Calculated properties

Measurements on YN (Fm-3m) find a formation enthalpy of -71.5 kcal/mol (fcc, 298 K).
Q: What does vdW-DF-cx give for rock-salt YN in Fm-3m?
A: The formation energy per atom is -1.93 eV per atom.

Q: What does rev-vdW-DF2 give for thallium lead iodide in #63?
A: The formation energy per atom is -0.64 eV per atom.

Experimentally, CaZrO3 (Pnma) has a formation enthalpy of -1767 kJ/mol, or -3.662 eV/atom (298 K, Kubaschewski's thermochemical tables).
Q: What does DFT (PBE) give for orthorhombic CaZrO3 in Pnma?
A: The formation energy per atom is -3.29 eV per atom.

In the lab, BiSBr (Pnma) shows a formation enthalpy of -168 kJ/mol (give or take 0.02, at 298 K, from decomposition pressures).
Q: What does HSEsol give for demicheleite-(Br) (bismuth sulfobromide) in #62?
A: The formation energy per atom is -0.59 eV per atom.

Task: estimate the optB88-vdW result for Na2Mg(CO3)2 in R-3.
Answer: formation energy per atom -2.06 eV per atom

Task: estimate the hybrid DFT (HSE06) result for Na2SrGeS4 in R3c.
Answer: formation energy per atom -1.30 eV per atom

Q: What does revPBE+D3 give for filled skutterudite LaRu4Sb12?
A: The formation energy per atom is -0.39 eV per atom.

Measurements on Na2S (Fm-3m) find a formation enthalpy of -372 kJ/mol (cubic, 298 K).
Task: estimate the r2SCAN-L result for antifluorite Na2S in Fm-3m.
Answer: formation energy per atom -1.24 eV per atom